| crystal | symmetry | case | measured | method | remark | result |
|---|---|---|---|---|---|---|
| tetragonal Al2IrCoBe8 | P-4m2 | - | - | mBJ | - | hole mass (harmonic mean over directions) 0.291 m_e; median energy of the optical transitions 2.771 eV |
| C5FeO5 | C2/c | +2% biaxial strain in the (001) plane, other dimensions held | - | rVV10 | - | mean electron mass 4.70 m_e |
| In4Al3P6Sb | R3m | - | - | PET-OMat-S (machine-learned potential) | - | shear modulus (Hill average) 32.69 GPa; Young's modulus (Hill average) 83.31 GPa; elastic constant C11 109.4 GPa; elastic constant C12 39.32 GPa; elastic constant C13 33.07 GPa; elastic constant C33 124.4 GPa |
| CdIn2O4 | R3m | - | CdIn2O4 (Fd-3m): volume 13.75 Å³/atom (diffraction) | GGA-PBEsol | - | volume 13.8 Å³/atom |
| tetragonal Pd9Mn7 | I4/mmm | - | - | r²SCAN | not the ground state | theoretical band gap 0.00 eV |
| tetragonal Cu3Ni4 | I4/mmm | -0.75% biaxial strain parallel to (001) | - | HSE | - | density of states within about 0.2 eV of the Fermi level 0.372 states/eV per atom; spin polarisation near the Fermi level -45.74 %; largest spin moment on one atom 0.932 μB |
| monoclinic CH7N7O4 | Pc | external pressure of 2 GPa | CH7N7O4 (Pc) at ambient pressure: volume 9.59 Å³/atom (293 K, diffraction) | HSE06+D3(BJ) | - | volume 8.4 Å³/atom |
| monoclinic La8P4Se2S | C2/m | -1.6% uniaxial strain parallel to [010] | - | GGA-PBEsol | - | theoretical band gap 0.00 eV |
| cubic Co4YNaO8 | F-43m | -2% biaxial strain parallel to (001) | - | r²SCAN | - | volume 10.4 Å³/atom |
| orthorhombic CdK2Ge | Cmcm | - | - | LDA | - | bulk modulus 22 GPa |
| C11H7AuIN | P-1 | - | - | mBEEF | - | theoretical smallest direct gap 2.902 eV |
| YNi3B2 | P6/mmm | on the lattice of YRh3B2 | - | v2-sregTM | - | net moment 0.00 μB/atom |
| orthorhombic NiTaB | Cmcm | external pressure of 8 GPa | - | PET-OMat-S (machine-learned potential) | - | volume 10.8 Å³/atom |
| orthorhombic Al4SiO4 | Cmc2_1 | - | - | HSE | - | onset of strong absorption (10 per μm) 4.632 eV; reflectance at 589 nm 11.01 %; refractive index at 589 nm 1.993; extinction coefficient at 589 nm 0.000; refractive index at 193 nm 1.741; extinction coefficient at 193 nm 1.643 |
| tetragonal KNbO3 (potassium metaniobate) | P4mm | -1% biaxial strain parallel to (110) | unstrained KNbO3 (P4mm): volume 12.98 Å³/atom (diffraction) | GGA-PBEsol | - | volume 12.6 Å³/atom |
| Ba2Nb5O9 | P4/mmm | +1.5% biaxial strain in the (100) plane | - | BLYP | - | density of states within about 0.4 eV of the Fermi level 0.216 states/eV per atom |